| compound | symmetry | case | method | remark | result | experiment |
|---|---|---|---|---|---|---|
| CoMn2N3 (cobalt manganese nitride) | Imm2 | - | r²SCAN, for the best-conducting or the mean polarisation | above a zero of ε1 at 1.13 eV that is too damped to count | lowest plasmon energy (best-conducting or mean polarization) 9.76 eV | - |
| GaSiO2N | C2/m | temperature: 300, bands: hse06, carriers: electrons, doping: 19 | strained cells' levels (r²SCAN, without spin-orbit coupling) | - | deformation potential Ξ of the conduction band 7.8 eV | - |
| MgBeSi2As4 | I-4 | - | r2SCAN meta-GGA | - | magnetic moment per atom 0.00 Bohr magnetons per atom | - |
| Na5Ca3Pd intermetallic | P-62m | - | r2SCAN meta-GGA | - | G 7 GPa; E-modulus 17 GPa | - |
| Cu2SiS3 | Imm2 | - | r2SCAN meta-GGA | - | G 38 GPa; E-modulus 101 GPa | - |
| Nd3Au3As4 | I-43d | - | HSE06 hybrid DFT | 4f levels left out | theoretical band gap 1.23 eV | - |
| Y3Th6N8 (yttrium thorium nitride) | P-31m | (10-11) surface plane | r2SCAN meta-GGA | - | workfunction 2.66 eV | - |
| InS | Pnnm | - | HSE06 hybrid DFT | - | theoretical minimum vertical gap between the valence and conduction bands 2.55 eV | smallest direct gap = 2.58 eV (orthorhombic, single crystal, 10 K, optical absorption) |
| HfNbC2 | I41/amd | - | time-dependent r²SCAN | - | TDDFT principal electron energy-loss peak position 23.5 eV | - |
| Bi2In3O8 (bismuth indium oxide) | C2/m | - | r2SCAN meta-GGA | - | G 33 GPa; E-modulus 90 GPa | - |
| CuV3O8 (copper vanadium oxide) | P-1 | - | DFT (PBEsol) | - | mean atomic volume 12.4 Å^3/atom | - |
| TlScSe2 (thallium scandium selenide) | R-3m | temperature: 300 | r2SCAN meta-GGA | - | r2SCAN-BTE phonon thermal conductivity at 300 K, maximised over all directions 1.57 W/mK; κL (avg., isotopically pure, 300 K, r2SCAN-BTE) 1.34 W/mK; τ_4ph⁻¹/τ_tot⁻¹ for heat-carrying modes (r2SCAN-BTE, T = 300 K) 25.0 %; phonon MFP at 50% of cumulative κL at 300 K from the Boltzmann transport equation with r2SCAN 3.3 nm; BTE-calculated LTC along the a axis at 300 K using r2SCAN 1.57 W/mK; b-axis lattice thermal conductivity at 300 K from the Boltzmann transport equation with r2SCAN 1.57 W/mK | - |
| TiNb3O6 (titanium niobium oxide) | R-3 | - | r2SCAN meta-GGA | - | B0 164 GPa | - |
| La7Ti8O24 | R32 | - | r2SCAN meta-GGA | - | mass density 5.98 g/cm^3; energy relative to competing phases 2 meV atom⁻¹; cohesive energy per atom 6.97 eV/atom; density of states at the Fermi level 0.23 per eV per atom | - |
| Mg4B6O12Te(211) surface | I-43m | - | r2SCAN meta-GGA | - | surface energy γ 1.11 J m-2 | - |
| HgTaHS2 | P-6m2 | element: Ta | a learned potential, harmonic, on a structure that the potential relaxed and DFT didn't | - | lowest zone-center optical phonon frequency (MLIP, imaginary shown as negative) 19 cm⁻¹; MLIP highest zone-center phonon frequency without the non-analytical correction 1522 cm⁻¹; lowest cell-doubling zone-boundary phonon frequency (MLIP, imaginary modes shown as negative) 12 cm⁻¹; wavenumber of the largest imaginary mode from a machine-learned force field (written as negative, 0 if absent) 0 cm⁻¹; maximum phonon frequency (machine-learning potential) 1564 cm⁻¹; ⟨ωph⟩ (ML potential) 423 cm⁻¹ | - |